First-principles data

With PBE+D3(BJ), we obtain for As4P3Br3 [Cm] a ΔH_f of -0.11 eV/atom.
Calculations on Zr at the Hf position (site 1 of 3) in Hf3TaNb2N6 [P3m1, No. 156] (1 of 12 replaced) with DFT-LDA yield an electronic DOS in a window of about ±0.4 eV centered on the Fermi energy of 0.302 states/eV per atom.
Calculations on FeCoNi [I4mm, No. 107] with SevenNet-0 (machine-learned potential) (remark: doubtful: it relaxed to a cell whose proportions differ from the given one's by over 8%) yield a G_VRH of 43.00 GPa, a Hill Young's modulus E_H of 103.2 GPa, a second-order elastic constant C11 of 116.9 GPa, a second-order elastic constant C12 of -4.09 GPa, a second-order elastic constant C13 of 51.52 GPa and a second-order elastic constant C33 of 97.76 GPa. Experiment gives FeCoNi (alloy, Fm-3m) a shear modulus of 65 GPa (isotropic average from single-crystal sound velocities) and a Young's modulus of 174 GPa (isotropic average from single-crystal sound velocities).
Calculations on the (111) Ca3Sr surface [Pm-3m, No. 221] (t_film = 9.7 Å) with r2SCAN meta-GGA yield a nearest-neighbor distance averaged over all atoms of 3.964 Å, a z_max − z_min of the slab's atomic positions of 6.633 Å and a shortest interatomic distance of 3.947 Å.
With DFT-LDA, we obtain for Ag at the Cd position (next to 1 S and 3 Se) in Cd2Zn4S5Se [P3m1, No. 156] (1 of 6 replaced) (remark: doubtful: it includes the strain energy of another functional's geometry) a substitution energy of 1.13 eV.
Calculations on Mn at the Ru position (site 6 of 7) in Ru7Ir3 [P3m1, No. 156] (dopant: Mn, 4.76%) with DFT (PBEsol) yield an electronic DOS in a window of about ±0.4 eV centered on the Fermi energy of 0.850 states/eV per atom.
Calculations on MgSnSb2 [R3m, No. 160] with r2SCAN meta-GGA yield an electronic DOS in a window of about ±0.4 eV centered on the Fermi energy of 0.161 states/eV per atom.
With DFT-LDA, we obtain for a neutral Sn vacancy in α-SnO [P4/nmm] (32-atom cell) an electronic DOS in a window of about ±0.4 eV centered on the Fermi energy of 0.111 states/eV per atom.
With WC, we obtain for Mg2TiSiO6 [Cm, No. 8] a cell volume per atom of 9.9 Å³/atom.
With DFT-LDA, we obtain for MgCuAs [P4/nmm, No. 129] an electronic DOS in a window of about ±0.4 eV centered on the Fermi energy of 0.098 states/eV per atom.
With DFT (PBE), we obtain for a neutral O vacancy (next to 2 Cu) in Sr2CuO3 [Immm, No. 71] (30 atoms per supercell, pure elements as reference) a formation energy E_f of 2.40 eV.
With PET-OMat-S (machine-learned potential), we obtain for NiSnSb2 [R3m, No. 160] a bulk modulus B of 51 GPa.
With r²SCAN+rVV10, we obtain for ReW2MoTe8 [Pm, No. 6] (remark: doubtful: it includes the strain energy of another functional's geometry) a ΔH_f of -0.11 eV/atom.
With DFT (PBEsol), we obtain for a neutral Li vacancy (next to 1 As, 4 Li and 3 Sb) in Li6SbAs [R-3m, No. 166] (32 atoms/cell) a calculated electronic gap between occupied and empty levels of 0.000 eV.
With LDA+U, we obtain for TiSiCO6 [P2, No. 3] (remark: doubtful) a harmonic average of the effective mass of holes over crystal directions of 1.944 m0.
With AM05, we obtain for the (11-20) K5Cl3Br2 surface [R-3m, No. 166] (t_film = 9.0 Å) an EA of 0.73 eV.